We ran PET-OMAD-S (machine-learned potential) on CsCl-type CsI in Pm-3m and found that its shear modulus (Hill average) is 8.13 GPa, its Young's modulus (Hill average) is 19.92 GPa, its elastic constant C11 is 25.14 GPa, its elastic constant C12 is 5.59 GPa, its elastic constant C44 is 7.18 GPa and its Poisson's ratio (Hill average) is 0.226. Experimentally, it has a shear modulus of 7.2 GPa, a Young's modulus of 18 GPa (cubic, 293 K, polycrystal average from single-crystal data), a C11 of 24.5 GPa (single crystal, 293 K, ultrasonic), a C12 of 6.5 GPa (CsCl type), a C44 of 6.2 GPa (single crystal, 298 K, adiabatic) and a Poisson's ratio of 0.255 (298 K, adiabatic, Hill average of single-crystal elastic constants, ultrasonic).
We ran PET-OMat-S+D3(BJ) (machine-learned potential) on InGa5Al2P8 in Cm, monoclinic and found that its bulk modulus is 80 GPa.
When anhydrous magnesium sulfate in Cmcm, orthorhombic is calculated with HSE06@PBE, the calculated smallest direct gap is 7.817 eV.
We ran PET-OMat-S (machine-learned potential) on Y4InN5 in R-3m (remark: without LO-TO splitting) and found that its top optical phonon is 551 cm-1.
When RuIrSi4 in R-3m, rhombohedral is calculated with WC, the density of states within about 0.2 eV of the Fermi level is 0.552 states/eV per atom.
When carborundum in Imm2, orthorhombic (under biaxial strain of -4.5% in the (001) plane, other dimensions fixed) is calculated with PET-OMat-S (machine-learned potential), the energy relative to the unstrained cell is 65.39 meV/atom and the mean in-plane stress, positive in tension is -22.75 GPa.
When silicon(IV) oxide in Ima2, orthorhombic ((001) plane strained biaxially by +0.5%) is calculated with DFT (PBEsol) (remark: doubtful), the hole mass (harmonic mean over directions) is 3.642 m_e.
We ran DFT (LDA) on Ge2PtS4Se2 in P-3m1 and found that its volume is 19 Å³/atom.
When Ga3P2As in P3m1, trigonal (uniaxial strain ε = +0.75% along [0001]) is calculated with PET-OMat-S (machine-learned potential), the lowest optical phonon at the zone centre (negative if imaginary) is 61.74 cm⁻¹.
When NbSi2C3 in P3m1, trigonal ((11-20) plane strained biaxially by -2.4%) is calculated with DFT (r2SCAN), the density of states within about 0.4 eV of the Fermi level is 0.265 states/eV per atom, the energy relative to the unstrained cell is 19.85 meV/atom and the mean in-plane stress, positive in tension is -11.50 GPa.
When a sheet of BiSb5Se3Te6 (-0.75% uniaxial strain along a shortest lattice vector) is calculated with revPBE+D3(BJ), the mean electron mass is 0.11 m_e.
When Ba2ZrTiO6 in P4/mmm, tetragonal (under biaxial strain of +3% in the (100) plane, other dimensions fixed) is calculated with DFT (PBE), the calculated band gap is 2.0 eV. When unstrained Ba2ZrTiO6 (alloy, Pm-3m) is measured, the band gap is 3.3 eV (diffuse reflectance).